Computed values

Q: What does rVV10 give for TiSn2Se6 (R-3, No. 148)?
A: The a-axis length is 6.756 Å, the lattice constant c is 17.49 Å, the ρ is 5.471 g cm⁻³ and the average nearest-neighbor distance ⟨d_NN⟩ is 2.656 Å.

Task: estimate the r²SCAN result for hexagonal Pd2Ge (P-62m, No. 189).
Answer: a-axis length 6.682 Å, lattice constant c 3.500 Å, ρ 10.51 g cm⁻³, average nearest-neighbor distance ⟨d_NN⟩ 2.530 Å and shortest Pd–X distance (X any atom) 2.479 Å
In experiments on it, a = 6.712, c = 3.408 Å (Fe2P type) and the density is 10.69 g/cm³ (Fe2P type, X-ray density).

Task: estimate the r²SCAN result for CaGeO3 perovskite (Pnma) (-0.75% biaxial strain in the (100) plane).
Answer: a-axis length 5.314 Å, unit cell dimension b 7.393 Å, lattice constant c 5.222 Å, ρ 5.204 g cm⁻³, average nearest-neighbor distance ⟨d_NN⟩ 1.975 Å and minimum first-shell coordination distance d_min of Ca 2.312 Å
In experiments on CaGeO3 (Pnma), a = 5.269, b = 7.445, c = 5.261 Å (diffraction, on the paper's own axes). In experiments on unstrained CaGeO3 (perovskite, Pnma), the density is 5.17 g/cm³.

Task: estimate the r²SCAN result for Pb3Sn2S3Se2 (R3m, No. 160) (at 2 GPa).
Answer: a-axis length 4.190 Å, lattice constant c 51.30 Å, ρ 7.110 g cm⁻³, average nearest-neighbor distance ⟨d_NN⟩ 2.932 Å, minimum first-shell coordination distance d_min of Se 2.971 Å and maximum first-shell Se–neighbour separation r_max 3.037 Å

Q: What does HSE06 give for ordered Sn0.75Ge0.25O2 (Pmmm, No. 47)?
A: The a-axis length is 3.114 Å, the unit cell dimension b is 6.581 Å, the lattice constant c is 6.648 Å, the ρ is 6.785 g cm⁻³ and the average nearest-neighbor distance ⟨d_NN⟩ is 1.987 Å.

Task: estimate the r2SCAN+D3(BJ) result for Zr2PbGeS6Se2 (Cm, No. 8) (at 1.5 GPa).
Answer: a-axis length 13.72 Å, unit cell dimension b 3.667 Å, lattice constant c 10.71 Å, ρ 5.008 g cm⁻³, average nearest-neighbor distance ⟨d_NN⟩ 2.380 Å and minimum first-shell coordination distance d_min of Ge 2.362 Å

Task: estimate the PBEsol result for KInRuH6 (P312, No. 149).
Answer: a-axis length 4.695 Å, lattice constant c 6.043 Å, ρ 3.758 g cm⁻³ and average nearest-neighbor distance ⟨d_NN⟩ 1.822 Å

Task: estimate the r²SCAN result for VPtGe (P21/m, No. 11) (+4.5% biaxial strain in the (100) plane).
Answer: a-axis length 3.805 Å, unit cell dimension b 3.575 Å, lattice constant c 6.736 Å, ρ 11.76 g cm⁻³, average nearest-neighbor distance ⟨d_NN⟩ 2.582 Å and minimum first-shell coordination distance d_min of V 2.602 Å

Q: What does PBEsol give for Cr2FeAl (Pmmm, No. 47) (+1.2% biaxial strain in the (001) plane) (remark: doubtful)?
A: The a-axis length is 2.929 Å, the unit cell dimension b is 3.920 Å, the lattice constant c is 4.071 Å, the ρ is 6.636 g cm⁻³, the average nearest-neighbor distance ⟨d_NN⟩ is 2.447 Å and the minimum first-shell coordination distance d_min of Al is 2.447 Å.

Q: What does r²SCAN give for La2O2Se (I4/mmm, No. 139)?
A: The a-axis length is 4.020 Å, the lattice constant c is 12.77 Å, the ρ is 6.260 g cm⁻³, the average nearest-neighbor distance ⟨d_NN⟩ is 2.580 Å, the minimum first-shell coordination distance d_min of Se is 3.446 Å and the maximum first-shell Se–neighbour separation r_max is 4.434 Å.

Q: What does r²SCAN give for Sr2CaAu (P4mm)?
A: The a-axis length is 3.852 Å, the lattice constant c is 10.07 Å, the ρ is 4.585 g cm⁻³ and the average nearest-neighbor distance ⟨d_NN⟩ is 3.366 Å.

Q: What does HSE06 give for SrZn2F6 (P-31m, No. 162)?
A: The a-axis length is 5.349 Å, the lattice constant c is 5.219 Å, the ρ is 4.268 g cm⁻³, the average nearest-neighbor distance ⟨d_NN⟩ is 2.086 Å and the mean bond length at the Zn site for 6-fold coordination is 2.040 Å.

Task: estimate the r²SCAN result for TaPt2 (I4/mmm, No. 139).
Answer: a-axis length 3.390 Å, lattice constant c 8.434 Å, ρ 19.57 g cm⁻³, average nearest-neighbor distance ⟨d_NN⟩ 2.740 Å and shortest Pt–X distance (X any atom) 2.731 Å

Q: What does r²SCAN give for ordered Sr0.5Ca0.5Te (P4/mmm, No. 123)?
A: The a-axis length is 4.640 Å, the lattice constant c is 6.561 Å, the ρ is 4.501 g cm⁻³, the average nearest-neighbor distance ⟨d_NN⟩ is 3.280 Å and the shortest Ca–X distance (X any atom) is 3.280 Å.

Task: estimate the r²SCAN result for RbNaZn2As2 (P-3m1).
Answer: a-axis length 4.195 Å, lattice constant c 9.745 Å, ρ 4.350 g cm⁻³ and average nearest-neighbor distance ⟨d_NN⟩ 2.753 Å

Task: estimate the HSE06+D3 result for CH2ClF (P21) (at 4 GPa).
Answer: a-axis length 4.768 Å, unit cell dimension b 3.779 Å, lattice constant c 6.253 Å, ρ 2.129 g cm⁻³, average nearest-neighbor distance ⟨d_NN⟩ 1.273 Å and minimum first-shell coordination distance d_min of C 1.081 Å
Measurements on CH2ClF (P21) find a = 6.768, b = 4.148, c = 5.021 Å (30 K, neutron powder diffraction, on the paper's own axes).